{"formula": "MnP-type iron(III) phosphide", "xc": "rev-vdW-DF2", "net spin moment [μB per atom]": 0.0}
{"formula": "Heusler FeCo2Si", "case": "biaxially strained by +0.5% in the (001) plane", "measured": "unstrained FeCo2Si (full Heusler L21, Fm-3m): saturation moment per atom 1.488 μB", "xc": "DFT-PBEsol", "net spin moment [μB per atom]": 1.3}
{"formula": "O3-NaVS2", "sg": "R-3m", "xc": "DFT-PBEsol", "net spin moment [μB per atom]": 0.5}
{"formula": "CdMnSSe", "sg": "R3m, No. 160", "case": "+2% biaxial strain in (0001), no Poisson relaxation", "xc": "DFT-PBEsol", "net spin moment [μB per atom]": 0.0}
{"formula": "Sr2MnF6", "sg": "Cmce, No. 64", "xc": "DFT-r2SCAN", "net spin moment [μB per atom]": 0.0}
{"formula": "CoNiB2", "sg": "P4/mmm, No. 123", "xc": "DFT-r2SCAN", "net spin moment [μB per atom]": 0.2}
{"formula": "RuIr", "sg": "Pm-3m", "xc": "DFT (LDA)", "net spin moment [μB per atom]": 0.1}
{"formula": "cobalt metal (Co)", "sg": "Im-3m, No. 229", "measured": "saturation moment per atom 1.41 μB (bcc)", "xc": "optB86b-vdW", "net spin moment [μB per atom]": 1.7}